Calculated properties

MACE-MPA-0 (machine-learned potential) predicts that Mo2CoPt2CuAl2 (P-4m2) has a ΔEf of -0.2 eV/atom.
r²SCAN+D3(BJ) predicts that V5Se2 (I4/mmm, No. 139) has a length of lattice vector a of 3.108 Å, a unit-cell edge length c of 21.96 Å, a mass density of 6.458 g/cc and an avg. NN distance rNN of 2.546 Å.
HSE06+BSE predicts that Ca2OF2 (P-3m1, No. 164) has a lowest direct exciton binding energy of 0.967 eV, an EX (lowest bright state) of 5.663 eV and a refractive index n at 589 nm with electron-hole interaction of 1.757.
PET-MAD-S 1.6 (machine-learned potential) predicts that ZnP2 (Pna21, No. 33) (remark: without LO-TO splitting) has an ω_max(Γ) of 455 cm^-1.
DFT-HSE06 predicts that CdZnKBO3Cl2 (R3, No. 146) (at 0.5 GPa) has a calculated direct gap Eg,dir of 5.317 eV.
DFT-r2SCAN predicts that Ag2MnMgCs2S4 (C222, No. 21) has a ΔEf of -1.1 eV/atom.
DFT (LDA) gives CaNa2Ge (Fm-3m, No. 225) a calculated VBM–CBM gap of 0.0 eV.
PBEsol+SOC predicts that InMn2Ta (P4/mmm, No. 123) (spins ferromagnetic) has a calculated VBM–CBM gap of 0.0 eV.
DFT-r2SCAN predicts that SiSeO (P31) has a calculated direct gap Eg,dir of 3.678 eV.
DFT-HSE06 predicts that TlGaF6 (R-3) (+3% biaxial strain in the (0001) plane) has an out-of-plane strain normal to (0001) of -1.754 %.
SCAN predicts that ReB2 (P63/mmc, No. 194) has a calculated VBM–CBM gap of 0.0 eV.
DFT-r2SCAN gives CuGaSi2O6 (R3) (+2% biaxial strain in the (0001) plane) an electron band mass of 0.36 m_e.
mBJ gives AgAlTe2 (I-42d) an electron band mass of 0.18 m_e.
MACE-MPA-0 (machine-learned potential) gives ScSbY2O6 (R3, No. 146) a frequency of the lowest Γ-point optical mode (negative values denote imaginary frequencies) of 49.09 cm^-1.
DD-r²SCANH gives C14H8N2 (P21, No. 4) (remark: doubtful: this method may have relaxed the cell to another structure than the given one) a calculated VBM–CBM gap of 4.6 eV.
DFT-PBEsol predicts that 1:2 ordered perovskite Nb2NiBa3O9 (-1.5% uniaxial strain along [11-20]) has a magnetization M of 0.1 Bohr magnetons per atom. As measured, unstrained Nb2NiBa3O9 (P-3m1) has a saturation moment per atom of 0.1467 μB (polycrystal, in a saturating field, 1.4 K, high-field DC magnetization).